DFT-PBE run on GaAlP2 in R3m, (11-20) surface, 5.8 Å film finished: ionization potential = 5.56 eV
DFT-PBEsol run on Ga2O3, film, in (100) orientation,, thickness t ≈ 12 Å finished: computed smallest direct gap = 2.215 eV
PET-OMAD-S (machine-learned potential) run on Ga4P3N in P3m1 (remark: doubtful: the cell and its end members may not have kept one structure) finished: energy of mixing from GaN and GaP in the P63mc structure = 172.6 meV/atom
SevenNet-l3i5 (machine-learned potential) run on GeSiO4 in C2221, neutral F interstitial, 24-atom cell, from the pure elements finished: formation energy = 0.03 eV
DFT (LDA) run on Li2CPN in Fmm2 (remark: doubtful: it includes the strain energy of another functional's geometry) finished: energy of mixing from Li2CN2 and Li2CP2 in the I4/mmm structure = 69.68 meV/atom
DFT-PBEsol run on HfZr2CN2 in P-3m1 finished: bulk modulus = 258 GPa
vdW-DF run on rock salt InP, neutral In-site vacancy (V_{In}), 32-atom supercell, In-rich conditions (remark: doubtful: it includes the strain energy of another functional's geometry) finished: formation energy = 1.48 eV
PET-MAD-S 1.6 (machine-learned potential) run on HfZrCu in I4mm, (100)-oriented surface, 9.5 Å thick film finished: surface energy = 2.12 J/m2
DFT (LDA) run on L11 NiCu, (10-10)-oriented surface, 4.2 Å thick film finished: work function = 5.22 eV
DFT-PBE run on Li2GeO3 in Cmc21, (100)-oriented surface, 9.7 Å thick film finished: computed band gap = 3.66 eV [experiment: bulk Li2GeO3 (Cmc21): optical gap 6.0 eV]
DFT-PBE run on PbSO3 in P21/m (remark: doubtful: it includes the strain energy of another functional's geometry) finished: formation energy = -1.28 eV/atom [experiment: PbSO3 (phase not stated): formation enthalpy -669.9 kJ/mol (298 K)]
DFT-r2SCAN run on MgS2 in R-3m, (11-20)-oriented surface, 4.0 Å thick film finished: mean distance to the nearest neighbour = 2.203 Å, distance between the film's outermost nuclei = 2.336 Å, shortest distance between two atoms = 2.103 Å